How well do first-principles methods describe C34H28N4 (C2/m)?

Volume. Calculations give 9.603 Å³/atom with rVV10, 9.807 Å³/atom with HSE06+D3(BJ), 8.584 Å³/atom with LDA, 9.813 Å³/atom with r²SCAN+D3(BJ)-ATM, 10.05 Å³/atom with MACE-MPA-0+D3(BJ) (machine-learned potential), 9.61 Å³/atom with r²SCAN+rVV10, 10.78 Å³/atom with BEEF-vdW and 9.671 Å³/atom with r²SCAN+D3(BJ). In the lab it is 10.25 Å³/atom (296 K, diffraction).